DFT results

formula  symmetry  system  theory  remark  result  experimental value
CdHg3STe3  No. 25  -  DFT (LDA)  -  calculated band gap 0.0 eV  -
BP  No. 194  +1.5% biaxial strain in the (0001) plane  DFT (LDA)  -  directional harmonic mean hole mass ⟨1/mh*⟩⁻¹ 0.336 m_e  -
α-BeBr2  -  -  DFT-r2SCAN  -  me* 0.55 m_e  -
Np  No. 129  +3% biaxial strain in the (001) plane, other dimensions held  DFT-PBEsol  without LO-TO splitting  highest phonon wavenumber at q = 0 (without LO–TO splitting) 128 cm^-1  -
Ba2UCdO6  No. 225  -  DFT-r2SCAN  doubtful  directional harmonic mean hole mass ⟨1/mh*⟩⁻¹ 1.160 m_e  -
Ba2CoWO6  Fm-3m  -  DFT-HSE06  -  largest atomic spin magnetic moment 2.723 μ_B  ordered moment 2 μB (cubic double perovskite, rock-salt ordered, powder, for Co, 2 K, neutron diffraction)
ZrO2  R-3m  -  r²SCAN+D3(BJ)  -  mass per unit volume 5.432 g/cm³; average nearest-neighbor distance ⟨dNN⟩ 2.144 Å; a 3.417 Å; lattice constant c 22.35 Å; average of the 3 shortest interatomic distances from the O site 2.148 Å  ZrO2 (phase not stated): density 5850 kg/m³, or 5.85 g/cm³
LaNi2AsN  Cmcm  -  PET-OMat-S (machine-learned potential)  -  cell volume per atom 15 Å³ per atom  -
VCoGe2  P4/nmm  -0.5% biaxial strain in the (001) plane  DFT-r2SCAN  -  density of states N(E) averaged over approximately EF ± 0.2 eV 0.693 states/eV per atom; total energy per atom referenced to zero strain 0.656 meV per atom; average in-plane stress (tensile positive) -1.639 GPa  -
NbMo3Se7Te  No. 156  +1% biaxial strain in the (0001) plane  r²SCAN+D3(BJ)  -  total energy per atom referenced to zero strain 2.582 meV per atom; average in-plane stress (tensile positive) 2.049 GPa  -
Hf2Zr2SSe7  No. 156  +3% biaxial strain in the (0001) plane, other dimensions held  r²SCAN+rVV10  -  total energy per atom referenced to zero strain 19.68 meV per atom; average in-plane stress (tensile positive) 4.022 GPa  -
fcc Ar  -  -  PET-OMAD-S+D3(BJ) (machine-learned potential)  -  cell volume per atom 39 Å³ per atom  -
Au2CdZn  No. 123  started as P4/mmm  DFT-r2SCAN  -  formation energy from the elements -0.2 eV per atom  -
Fe2P-type Pd2Si  -  +2% biaxial strain in the (10-10) plane  r²SCAN+rVV10  -  cell volume per atom 14 Å³ per atom  unstrained Pd2Si (P-62m): volume 13.94 Å³/atom (diffraction)
calcium ferrite-type CaAl2O4  -  at 4 GPa  DFT-r2SCAN  -  calculated band gap 5.5 eV  -
MoP  P-6m2  +1% biaxial strain in the (11-20) plane  DFT-r2SCAN  -  density of states N(E) averaged over approximately EF ± 0.2 eV 0.378 states/eV per atom; Fermi velocity averaged over the Fermi surface 6.312 10⁵ m/s; total energy per atom referenced to zero strain 4.352 meV per atom; average in-plane stress (tensile positive) 4.771 GPa  -
BaPbSn2O6  P4/mmm  -  HSE06@PBE  -  calculated minimum direct energy gap 3.565 eV  -
V3Cr3Sb2  No. 155  -  DFT-PBEsol  -  density of states N(E) averaged over approximately EF ± 0.2 eV 0.788 states/eV per atom  -
beta-O  R-3m  +1% biaxial strain in the (0001) plane  SevenNet-0+D3(BJ) (machine-learned potential)  doubtful: it relaxed to a cell whose proportions differ from the given one's by over 8%  total energy per atom referenced to zero strain 0.344 meV per atom; average in-plane stress (tensile positive) 0.281 GPa  -
PbTiS3  No. 221  -  TPSS  -  cell volume per atom 21 Å³ per atom  -
Mg2HgBN3  No. 139  -  DFT-PBEsol  -  B0 116 GPa  -
WMoO6  -  2D sheet  DFT-PBEsol  -  formation energy from the elements -2.0 eV per atom  -
ZnHfO3  No. 161  -  DFT-HSE06  -  cell volume per atom 11 Å³ per atom  -
C2H12N12O4  C2/c  at 3 GPa  rVV10  doubtful: two programs disagree under rVV10  me* 8.73 m_e  -